{"compound": "CaZnP", "space_group": "C2/m", "system": "(001) surface, 6.3-Å-thick slab", "method": "PBEsol+D3(BJ)", "E_vac − E_CBM [eV]": 2.2}
{"compound": "TaTe₂H", "space_group": "R3m", "system": "neutral hydrogen self-interstitial, 28-atom host supercell, chemical potentials taken from the elemental phases", "method": "r²SCAN+rVV10", "remark": "doubtful: it includes the strain energy of another functional's geometry", "formation energy [eV]": 2.0}
{"compound": "Pd2Pt6In", "space_group": "Imm2", "method": "r²SCAN", "bulk modulus B0 [GPa]": 230}
{"compound": "NpSi", "space_group": "Cmcm", "measured": "NpSi (Pnma): volume = 21.18 Å³/atom (diffraction)", "method": "r²SCAN", "V/N [A^3/atom]": 18}
{"compound": "Sc₂S₂BrI", "space_group": "Pmm2", "method": "LDA", "remark": "doubtful: it includes the strain energy of another functional's geometry", "formation energy from the elements [eV per atom]": -2.0}
{"compound": "Na₂SVO₄F₃", "space_group": "P-1", "system": "neutral vanadium vacancy defect (site 1 of 2), 44-atom host supercell, chemical potentials taken from the elemental phases", "method": "HSE06", "remark": "doubtful: it includes the strain energy of another functional's geometry", "formation energy [eV]": 9.6}
{"compound": "Au₄AgSn", "system": "slab cut parallel to the (010) plane, ~13 Å thick, indexed on the ordered crystal's axes, outermost Au replaced by In", "method": "sX-LDA", "density of states N(E) averaged over approximately EF ± 0.2 eV [states/eV per atom]": 0.236}
{"compound": "GaAl₂As₃", "space_group": "P6₃mc", "system": "(10-10) surface, 3.5-Å-thick slab", "method": "EV93", "theoretical minimum direct band gap [eV]": 2.341}
{"compound": "Sc₄Ir₃", "space_group": "R-3m", "method": "PET-OMat-S (machine-learned potential)", "formation energy from the elements [eV per atom]": -0.9}
{"compound": "Ti2NbAl3", "space_group": "Cmmm", "system": "Zn substituting for Al (next to 4 Al, 2 Nb and 6 Ti), 1 in 18", "method": "PBEsol", "density of states N(E) averaged over approximately EF ± 0.4 eV [states/eV per atom]": 0.705}
{"compound": "CaMnIrGe₂", "space_group": "I-4m2", "system": "(100) surface, 4.0-Å-thick slab", "method": "LDA", "density of states N(E) averaged over approximately EF ± 0.2 eV [states/eV per atom]": 0.668, "spin polarisation of the electronic states near the Fermi level [%]": -4.17, "max. atomic spin moment ms [Bohr magnetons]": 3.866}
{"compound": "Pt₁₂Pd₃Ga", "space_group": "P4/mmm", "system": "neutral antisite palladium on the platinum sublattice (site 4 of 5), supercell size: 32 atoms", "method": "PBEsol", "density of states N(E) averaged over approximately EF ± 0.4 eV [states/eV per atom]": 1.256}
{"compound": "LiInSe2", "space_group": "R-3m", "system": "(10-10) surface, 9.0 Å film", "method": "PBEsol", "γ_surf [J/m^2]": 0.8}
{"compound": "Cd₂ZnSe₃", "space_group": "P3m1", "measured": "Cd2ZnSe3 (alloy, P63mc): band gap = 1.99 eV (295 K, photoluminescence)", "method": "HISS", "theoretical minimum direct band gap [eV]": 1.976}
{"compound": "Al3PAsSb", "space_group": "C2221", "system": "(110) surface, 11.0 Å film", "method": "r²SCAN+D3(BJ)", "remark": "doubtful: it includes the strain energy of another functional's geometry", "γ_surf [J/m^2]": 1.5}
{"compound": "Li₂PdBr₆", "space_group": "P-31m", "system": "neutral bromine vacancy defect, supercell size: 27 atoms", "method": "HSE06+D3(BJ)", "theoretical largest gap near EF [eV]": 1.533, "theoretical HOMO-LUMO gap [eV]": 1.533, "net spin magnetic moment per cell [Bohr magnetons]": 1, "max. atomic spin moment ms [Bohr magnetons]": 0.448}
{"compound": "Ti₂ZnSn", "space_group": "I4/mmm", "system": "(100) surface, 4.0-Å-thick slab", "method": "r²SCAN", "average nearest-neighbor distance [Å]": 2.772, "distance between the top and bottom atomic planes of the slab [Å]": 2.472, "shortest interatomic distance d_min [Å]": 2.734}
{"compound": "HfVO4", "system": "(001) film, about 10 Å thick ({110} on the underlying tetragonal axes), with Se for the outermost O", "method": "r²SCAN", "max. atomic spin moment ms [Bohr magnetons]": 1.767}
{"compound": "SnMoTe4", "space_group": "P-6m2", "system": "neutral Te-on-Sn antisite, 24-atom cell", "method": "HSE06", "density of states N(E) averaged over approximately EF ± 0.4 eV [states/eV per atom]": 0.299}
{"compound": "Sc2AgGa", "space_group": "P4/mmm", "system": "(110) surface, 9.3 Å film", "method": "LDA", "density of states N(E) averaged over approximately EF ± 0.2 eV [states/eV per atom]": 1.009}
{"compound": "CeRuSiH", "space_group": "P4/nmm", "system": "(100) surface, 8.3-Å-thick slab", "method": "PBEsol", "magnetization M [μB/atom]": 0.1}
{"compound": "CrTi₂ZrN₄", "space_group": "I4/mmm", "system": "neutral titanium vacancy defect, supercell size: 32 atoms", "method": "PBEsol+DMFT", "largest long-lived d-shell local moment in the paramagnetic state [Bohr magnetons]": 2.640, "max. d-shell μ_inst [Bohr magnetons]": 2.991}
{"compound": "Fe₅Co", "space_group": "P2/m", "method": "PBEsol", "density of states N(E) averaged over approximately EF ± 0.4 eV [states/eV per atom]": 0.812, "spin polarisation of the electronic states near the Fermi level [%]": 19.32, "modulus of rigidity (Hill average) [GPa]": 102.1, "VRH Young's modulus [GPa]": 262.7, "max. atomic spin moment ms [Bohr magnetons]": 2.531, "VRH Poisson's ratio": 0.286}
{"compound": "CaPbBi₂As₂O₁₂", "space_group": "C2", "method": "PBEsol", "formation energy from the elements [eV per atom]": -1.4}